A sheet of FeCoO4 in P2/m (2 layers) was studied in PBE+D3(BJ), where its electronic density of states near the Fermi level (within about 0.2 eV) equals 0.601 states/eV per atom, its spin polarization P close to the Fermi level equals -87.98 % and its highest spin magnetic moment among all atomic sites equals 2.037 μ_B.
Within PBE, the (010) surface of FeB-type TiSi in Pnma (t$_{film}$ = 7.2 Å) is found to have an electronic density of states near the Fermi level (within about 0.2 eV) of 0.693 states/eV per atom.
SiC in P63/mmc was studied in PBEsol, where its electronic density of states near the Fermi level (within about 0.2 eV) equals 0.118 states/eV per atom.
Within PBEsol, the (11$\bar{2}$0) surface of trigonal CdSnSb$_{2}$ in P3m1 (t$_{film}$ = 6.9 Å) is found to have an electronic density of states near the Fermi level (within about 0.2 eV) of 0.670 states/eV per atom.
Within WC, the (001) surface of monoclinic Pt$_{2}$Al$_{9}$ in P2$_{1}$/c (t$_{film}$ = 8.8 Å) is found to have an electronic density of states near the Fermi level (within about 0.2 eV) of 0.352 states/eV per atom.
NbMo2 in P-3m1 was studied in AM05, where its electronic density of states near the Fermi level (within about 0.2 eV) equals 0.892 states/eV per atom.
Within r2SCAN+rVV10, the (010) surface of orthorhombic Ni$_{5}$CuAl$_{6}$ in Cmmm (t$_{film}$ = 12.2 Å) is found to have an electronic density of states near the Fermi level (within about 0.2 eV) of 0.419 states/eV per atom.
Within rev-vdW-DF2, a sheet of 1T-VTe2 in P-3m1 (4 layers) is found to have an electronic density of states near the Fermi level (within about 0.2 eV) of 0.693 states/eV per atom, a spin polarization P close to the Fermi level of -1.62 % and a highest spin magnetic moment among all atomic sites of 0.736 μ_B.
Within PBE, the (11$\bar{2}$0) surface of rhombohedral NiPd in R$\bar{3}$m (t$_{film}$ = 7.9 Å) is found to have an electronic density of states near the Fermi level (within about 0.2 eV) of 1.553 states/eV per atom, a spin polarization P close to the Fermi level of -70.14 % and a highest spin magnetic moment among all atomic sites of 0.890 μ_B.
The (110) surface of cubic CdSe in Fm$\bar{3}$m (t$_{film}$ = 6.0 Å) was studied in PBEsol, where its electronic density of states near the Fermi level (within about 0.2 eV) equals 0.354 states/eV per atom.
Within PW91, PdNiGe2 in Pmn21 is found to have an electronic density of states near the Fermi level (within about 0.2 eV) of 0.332 states/eV per atom.
The (010) surface of orthorhombic Fe$_{2}$SiP in Pmc2$_{1}$ (t$_{film}$ = 11.8 Å) was studied in PBE (remark: doubtful), where its electronic density of states near the Fermi level (within about 0.2 eV) equals 1.148 states/eV per atom.
Within r2SCAN, the (001) surface of monoclinic TiGeSi in C2/c (t$_{film}$ = 10.7 Å) is found to have an electronic density of states near the Fermi level (within about 0.2 eV) of 0.566 states/eV per atom.
Within PBE+D3(BJ), PtSSe in P21/m (remark: doubtful) is found to have an electronic density of states near the Fermi level (within about 0.2 eV) of 0.165 states/eV per atom.
Within PBE, the (100) surface of orthorhombic CoAl in Pmmn (t$_{film}$ = 8.0 Å) is found to have an electronic density of states near the Fermi level (within about 0.2 eV) of 0.983 states/eV per atom, a spin polarization P close to the Fermi level of -32.61 % and a highest spin magnetic moment among all atomic sites of 1.097 μ_B.
Within PBEsol, the (11$\bar{2}$0) surface of hexagonal ordered Ta$_{0.5}$Nb$_{0.5}$C in P$\bar{6}$m2 (t$_{film}$ = 7.4 Å) is found to have an electronic density of states near the Fermi level (within about 0.2 eV) of 0.549 states/eV per atom.
The (11-20) surface of HfMoCN in P3m1 (9.0 Å film) was studied in r2SCAN, where its electronic density of states near the Fermi level (within about 0.2 eV) equals 0.531 states/eV per atom.
Within rev-vdW-DF2, a 2D sheet of orthorhombic TiOCl in Pmmn (2-layer) is found to have an electronic density of states near the Fermi level (within about 0.2 eV) of 0.505 states/eV per atom.
The (100) surface of monoclinic WP$_{2}$ in C2/m (t$_{film}$ = 11.1 Å) was studied in PBEsol, where its electronic density of states near the Fermi level (within about 0.2 eV) equals 0.436 states/eV per atom.
Within PBE, a (100) film of TiO2 (about 9 Å thick, with Se for the outermost O) (remark: doubtful) is found to have an electronic density of states near the Fermi level (within about 0.2 eV) of 0.343 states/eV per atom.
Within PBE, the (0001) surface of hexagonal Sn in P6$_{3}$/mmc (hydrogen-terminated film, 22.6 Å thick) (remark: doubtful) is found to have an electronic density of states near the Fermi level (within about 0.2 eV) of 0.027 states/eV per atom.
The (110) surface of MgCuSn in F-43m (4.4 Å film) was studied in PBEsol (remark: doubtful), where its electronic density of states near the Fermi level (within about 0.2 eV) equals 0.523 states/eV per atom.
Within r2SCAN, the (010) surface of monoclinic Fe$_{3}$CoPdNi in Cm (t$_{film}$ = 3.6 Å) is found to have an electronic density of states near the Fermi level (within about 0.2 eV) of 0.858 states/eV per atom, a spin polarization P close to the Fermi level of -71.63 % and a highest spin magnetic moment among all atomic sites of 3.176 μ_B.
MoPH in P-6m2 was studied in PBE, where its electronic density of states near the Fermi level (within about 0.2 eV) equals 0.313 states/eV per atom.
The (100) surface of tetragonal CaBe$_{2}$Ge$_{2}$ in P4/nmm (t$_{film}$ = 10.1 Å) was studied in PBEsol+D3(BJ), where its electronic density of states near the Fermi level (within about 0.2 eV) equals 0.343 states/eV per atom.
The (11$\bar{2}$0) surface of δ-WN in P$\bar{6}$m2 (t$_{film}$ = 8.5 Å) was studied in vdW-DF-C09, where its electronic density of states near the Fermi level (within about 0.2 eV) equals 0.534 states/eV per atom.
Within r2SCAN, tetragonal BaMn$_{2}$P$_{2}$ in I4/mmm is found to have an electronic density of states near the Fermi level (within about 0.2 eV) of 0.511 states/eV per atom, a spin polarization P close to the Fermi level of -18.87 % and a highest spin magnetic moment among all atomic sites of 1.757 μ_B. Experiment gives BaMn2P2 (ThCr2Si2-type tetragonal, I4/mmm) an ordered moment of 4.2 μB (powder, for Mn, neutron diffraction).
The (001) surface of C49 TiSi$_{2}$ in Cmcm (t$_{film}$ = 8.9 Å) was studied in r2SCAN, where its electronic density of states near the Fermi level (within about 0.2 eV) equals 0.330 states/eV per atom.
Within PBE, L10 NiFe in P4/mmm is found to have an electronic density of states near the Fermi level (within about 0.2 eV) of 0.588 states/eV per atom, a Fermi velocity averaged over the Fermi surface of 4.877 10⁵ m/s, a spin polarization P close to the Fermi level of -39.30 % and a highest spin magnetic moment among all atomic sites of 2.717 μ_B. As measured, Fe0.5Ni0.5 (alloy, Fm-3m) has an ordered moment of 2.6 μB (for Fe, neutron diffraction and magnetometry).
Within PBE, a (010)-oriented slab of CoCuSi$_{2}$ (~11 Å thick, indexed on the ordered crystal's axes, outermost Cu replaced by Au) is found to have an electronic density of states near the Fermi level (within about 0.2 eV) of 0.529 states/eV per atom.
The (100) surface of tetragonal GePb$_{2}$ in I$\bar{4}$m2 (t$_{film}$ = 7.0 Å) was studied in r2SCAN, where its electronic density of states near the Fermi level (within about 0.2 eV) equals 0.241 states/eV per atom.
A (11$\bar{2}$0)-oriented slab of LiPd (roughly 10 angstroms thick) was studied in r2SCAN (remark: doubtful), where its electronic density of states near the Fermi level (within about 0.2 eV) equals 0.348 states/eV per atom.